Simulation summary

[DFT-r2SCAN] RbInTe2 (I-42d): computed band gap Eg = 1.56 eV
[DFT-r2SCAN] K6PdPb2 (0001) surface (R-3m): surface energy γ = 0.18 J m⁻²
[a search for hops corrected in HSE06 (with a learned potential, which alone relaxed some or all structures)] Ga4V2O9 (P-3c1): HSE06-calculated migration energy Em of H_i along the easiest route = 0.774 eV
[the study of doping limits (r²SCAN, against HSE06's band edges)] perovskite CaSnO3: n-type Fermi-level pinning position below the conduction band edge = -0.32 eV, VBM-referenced Fermi energy at the hole-doping limit = 1.47 eV
[DFT-PBEsol] Ti3Zn3O (211) surface (Fd-3m): surface energy γ = 1.93 J m⁻²
[DFT-r2SCAN] NaCl-type InAs, C_i center: binding energy of a single interstitial C atom = -2.47 eV, ΔV_rel(C_i) = 20.2 Å3, net cell magnetic moment change ΔM for one added C atom = 0.00 μ_B
[DFT-PBEsol] Mg2HfIr5B2 (P4/mbm): volume per atom = 13.7 Å³/atom
[DFT-r2SCAN] CaScIn6 (P4/mmm): net spin moment = 0.00 μB per atom
[DFT-r2SCAN] Cr(BF4)F (C2/c): mass per unit volume = 2.73 g/cm3, energy above the lowest-energy combination of other phases = 28 meV per atom, atomization energy per atom = 4.88 eV per atom
[HSE06+D3] CdZn4Se5 (I-4m2): computed minimum direct band gap = 2.22 eV, computed energy gap including spin-orbit interaction = 2.09 eV, mass per unit volume = 5.49 g/cm3, energy above the lowest-energy combination of other phases = 8 meV per atom; vs expt.: Cd0.2Zn0.8Se (alloy, zincblende, F-43m): band gap = 2.37 eV (film, 300 K, spectroscopic ellipsometry)
[r²SCAN+D4] Nb3Te2 (I4/mmm): exfoliation energy = 22.42 meV/Å^2
[r²SCAN+rVV10] TiGeTe4 (Cmc21): net spin moment = 0.00 μB per atom